Computed values

Within DFT-PBEsol, VCrO2 in R-3m (remark: not the ground state) is found to have an E_f of -1.57 eV per atom. Within DFT-r2SCAN, tetragonal CaHfCu2 in P4/mmm is found to have an E_f of -0.07 eV per atom. Within r2SCAN+rVV10, trigonal Sn2In2STe4 in P-3m1 is found to have an E_f of -0.37 eV per atom. Within optB88-vdW, rhombohedral Y2ZrN2 in R-3m is found to have an E_f of -1.60 eV per atom. Within DFT (LDA), hexagonal Mo2Pt3Ni in P-6m2 is found to have an E_f of -0.15 eV per atom. Within DFT-PBEsol, rhombohedral Ge3Pb11 in R3m is found to have an E_f of 0.32 eV per atom. Within MS-PBEl, orthorhombic CrNbC2 in Pmm2 is found to have an E_f of 0.13 eV per atom. monoclinic KAlSeS in C2 was studied in PET-MAD-S 1.6 (machine-learned potential), where its E_f equals -1.41 eV per atom. Within PET-OMat-S (machine-learned potential), trigonal MgZn3Te4 in P3m1 is found to have an E_f of -0.56 eV per atom. rhombohedral AuSn2Sb in R-3m was studied in DFT-r2SCAN, where its E_f equals -0.03 eV per atom. Within PET-OMAD-S (machine-learned potential), Ti2MoAl5 in I4/mmm is found to have an E_f of -0.30 eV per atom. trigonal ScNi2P2 in P-3m1 was studied in DFT (LDA) (remark: doubtful: it includes the strain energy of another functional's geometry), where its E_f equals -1.00 eV per atom. tetragonal Ti3MoC2N2 in P4mm was studied in SCAN, where its E_f equals -1.24 eV per atom. Within rSCAN, trigonal TiV2SiC4 in P3m1 (remark: doubtful: it includes the strain energy of another functional's geometry) is found to have an E_f of -0.11 eV per atom. tetragonal Sc3Ag2Zn in P4/mmm was studied in AM05, where its E_f equals -0.31 eV per atom. Within DFT (LDA), orthorhombic MgPbPAs in I212121 is found to have an E_f of -0.10 eV per atom. trigonal Sn2TiS2Se4 in P3m1 was studied in r2SCAN+rVV10, where its E_f equals -0.77 eV per atom. Within rev-vdW-DF2, tetragonal MgCd5Pt4Au2 in I4/mmm (remark: doubtful: it includes the strain energy of another functional's geometry) is found to have an E_f of -0.35 eV per atom. Within MACE-MPA-0 (machine-learned potential), orthorhombic TaPd3 in Pmmn is found to have an E_f of -0.47 eV per atom. As measured, TaPd3 (I4/mmm) has a formation enthalpy of -144.4 kJ/mol (direct synthesis calorimetry at 1473 K). rhombohedral PbZnSe2 in R3m was studied in DFT (LDA), where its E_f equals -0.48 eV per atom. Within DFT-HSE06, tetragonal Zr2Cd in I4/mmm is found to have an E_f of -0.13 eV per atom. Within DFT-r2SCAN, Ir5Al3 in Cmmm is found to have an E_f of -0.64 eV per atom. Within DFT-r2SCAN, tetragonal AgNi4Zn5 in P4/mmm is found to have an E_f of -0.20 eV per atom. orthorhombic Sr6Mg3Zn2Cu in Cmmm was studied in PET-MAD-S 1.6 (machine-learned potential), where its E_f equals -0.06 eV per atom.